DFT results

| formula | symmetry | functional | formation energy [eV/atom] | measured |
|---|---|---|---|---|
| Heusler Fe2VAl | - | r²SCAN | -0.26 | - |
| Li4Ni3Fe4O11 | Cm | r2SCAN+U | -1.73 | - |
| Ti4MoAl4 | I4/mmm | r²SCAN | -0.32 | - |
| CsCl-type hafnium mononitride | Pm-3m | r²SCAN | -0.86 | HfN (Fm-3m): formation enthalpy -373.6 kJ/mol, or -1.936 eV/atom (298 K, Kubaschewski thermochemical tables) |
| Au(AsF6)F2 | P-1 | r2SCAN+D4 | -1.77 | - |
| Bi2OCl3F | P-1 | r²SCAN | -1.50 | - |
| Pb2Ge5O12 | R-3 | r2SCAN+rVV10 | -1.68 | - |
| Th3ScSb5 | P63/mcm | r2SCAN+rVV10 | -1.06 | - |
| yttrium pyrogermanate (Y2Ge2O7) | C2/m | r²SCAN | -2.83 | - |
| cubic titanium(IV) sulfide | Fd-3m | r2SCAN+rVV10 | -1.50 | TiS2 (A (low-temperature solid), P-3m1): formation enthalpy -407.1 kJ/mol (298 K) |
| LiRuBrF5 | P4/n | r2SCAN+rVV10 | -2.06 | - |
| PWO (PbWO4) | Cmc21 | HSE06 | -1.81 | PbWO4 (tetragonal, I41/a): formation enthalpy -1121.3 kJ/mol (298 K) |
| KBaTa2O6 | Fm-3m | r²SCAN | -3.07 | - |
| LaBiOSe2 | R-3m | HSE06+D3 | -1.87 | - |
| KNa2BiF6 | Pmn21 | r2SCAN+rVV10 | -2.86 | - |
| USc2Rh5B2 | P4/mbm | r²SCAN | -0.76 | - |
| KV(SO4)2 | C2/m | r2SCAN+U | -1.98 | - |
| La4Mg2PtGe3 | Immm | GGA-PBE | -0.78 | - |
| U2Si | Pnma | r²SCAN | -0.28 | - |
| α-Sr2CrO4 | - | r2SCAN+rVV10 | -2.88 | - |
| TiB | R-3m | r²SCAN | -0.80 | TiB (Pnma): formation enthalpy -160 kJ/mol (298 K) |
| molybdenum ditelluride (MoTe2) | P-6m2 | r2SCAN+D4 | -0.28 | MoTe2 (P21/m): formation enthalpy -84 kJ/mol (powder, 298.15 K, quoted from O'Hare and Hope) |
| CuCo4O5 | P-1 | r2SCAN+U | -1.12 | - |
| GdCoC2 | Amm2 | r²SCAN | -0.33 | - |
| orthorhombic GeS | Pnma | rev-vdW-DF2 | -0.31 | formation enthalpy -69 kJ/mol (orthorhombic) |
| Cu2Hg2Se2IBr | P21 | HSE06+D3 | -0.31 | - |
| AgPdF4 | C2/m | r²SCAN | -1.40 | - |
| As4O4F12 | C222 | r2SCAN+D4 | -1.97 | - |
| GdCo2Ni2B4 | P42mc | r²SCAN | -0.40 | - |
| SrCdMn2O6 | C2221 | r2SCAN+U | -2.07 | - |
| Rb2Os2Mo6O27 | P-1 | r2SCAN+U | -1.75 | - |
| NaMnCrF6 | P-31c | GGA-PBE | -2.58 | - |